DFT results

formula, symmetry, case, functional, remark, result, observed
orthorhombic NbSe₈Ta₂W, Pmm2, "Bi-on-Se substitution (BiSe) (next to 1 Ta and 2 W), site fraction 1/16", LDA, -, average DOS within approximately ±0.4 eV of the Fermi level 0.601 states/eV per atom, -
(001)-oriented tetragonal CoIr surface, I4₁/amd, 3.7 Å thick, PBEsol+SOC, -, theoretical bandgap energy 0.00 eV, -
(110)-oriented tetragonal Ni₄Rh surface, I4/mmm, 5.4 Å thick, r2SCAN, -, average DOS within approximately ±0.2 eV of the Fermi level 1.400 states/eV per atom; spin polarization near EF -68.51 %; maximum site-projected spin moment 0.951 Bohr magnetons, -
tetragonal GeInPd₅, P4/mmm, "Ag-on-Pd substitution (AgPd) (12-fold site), site fraction 1/20", r2SCAN, -, unit cell dimension a 4.032 angstrom; c-axis length 6.970 angstrom; average of the 12 shortest interatomic distances from the doping site 2.861 angstrom; change in average atomic volume 0.514 %, -
tetragonal Ge₂NiPtTi₂, P4̄m2, -, PBEsol, -, mean atomic volume 16.0 A^3/atom, -
(100)-oriented tetragonal Ga₂PdSrZn surface, I4̄m2, 8.7 Å thick, HISS, doubtful: it includes the strain energy of another functional's geometry, surface energy 0.92 J/m^2, -
tetragonal Ge₃O₂Sc₄Y₂, I4/mmm, "neutral Ge vacancy (VGe) (8-fold site), 33 atoms per supercell", HISS, -, average DOS within approximately ±0.4 eV of the Fermi level 0.490 states/eV per atom, -
monoclinic CuGaO₄Sn₂, C2/m, "neutral Cu vacancy (VCu), 32-atom cell, μi = μi(pure element)", PBEsol, -, E_form 0.86 eV, -
tetragonal Al₈Hf₂Ir, P4/mmm, "neutral Al-on-Hf antisite defect (AlHf), 33-atom cell, μi = μi(pure element)", LDA, doubtful: it includes the strain energy of another functional's geometry, E_form 1.98 eV, -
(100)-oriented tetragonal Cl₅NiRb₂ surface, I4mm, 7.0 Å thick, HSE06, -, IP 7.57 eV, -
(101)-oriented tetragonal Ag₂HgI₄ surface, I4̄2m, 5.7 Å thick, HSE06, -, average nearest-neighbor distance 2.755 angstrom; extent of the slab's atomic coordinates along the surface normal 4.543 angstrom; smallest interatomic separation 2.751 angstrom, -
MnFeGe, Pmmn, "(010) surface, 7.5 Å film", PBEsol+SOC, doubtful: it includes the strain energy of another functional's geometry, surface energy 2.25 J/m^2, -
orthorhombic CdGa₂O₄, Ama2, "N-on-O substitution (NO) (site 1 of 3), site fraction 1/24", PBEsol, doubtful, theoretical maximum bandgap in the neighbourhood of the Fermi energy 0.614 eV, "undoped CdGa2O4 (Fd-3m): band gap = 3.5 eV (powder, diffuse reflectance)"
monoclinic Ca₂Nb₂O₇, C2/m, -, r2SCAN, -, unit cell dimension a 6.792 angstrom; b-axis lattice constant 9.643 angstrom; c-axis length 5.472 angstrom, -
orthorhombic As₄CuGe₃, Pmn2₁, "Sb-on-As substitution (SbAs) (site 1 of 3), site fraction 1/16", LDA, doubtful: it includes the strain energy of another functional's geometry, ΔE_sub 0.35 eV, -
(101̄0)-oriented hexagonal In₃RuY₂ surface, P6₃/mmc, 5.0 Å thick, PET-MAD-S 1.6 (machine-learned potential), -, surface energy 1.15 J/m^2, -
tetragonal Ge₂Ru₂Y, I4/mmm, "Sb-on-Ge substitution (SbGe), site fraction 1/10", r2SCAN, -, average DOS within approximately ±0.4 eV of the Fermi level 0.472 states/eV per atom, -
(010)-oriented monoclinic AuBiSe₃Sr surface, P2₁/m, 12.2 Å thick, PBEsol, -, theoretical minimum direct energy gap 1.137 eV, -
MgS, Pmmn, "neutral S interstitial, 72-atom cell, S-rich", PBEsol, -, E_form 0.43 eV, -
tetragonal La₂O₂Sb, I4/mmm, -, HSE12s+SOC, -, theoretical bandgap energy 0.00 eV, "La2O2Sb (anti-ThCr2Si2 type tetragonal, I4/mmm): band gap = 0.17 eV (film, optical absorption)"
(110)-oriented tetragonal Au₃Mg₂Ti surface, P4/mmm, 8.9 Å thick, PET-OMat-S (machine-learned potential), -, surface energy 0.98 J/m^2, -
tetragonal AuPt₃Si₄Sr₂, P4̄m2, -, N12, -, average DOS within approximately ±0.4 eV of the Fermi level 0.420 states/eV per atom, -
MgCd3Te4, Pm, "neutral Mg vacancy, 32-atom cell", HSE06, -, theoretical HOMO-LUMO gap 0.000 eV, -
(001)-oriented monoclinic Eu₅Pd₂ surface, C2/c, 7.6 Å thick, r2SCAN, -, work function 2.84 eV, -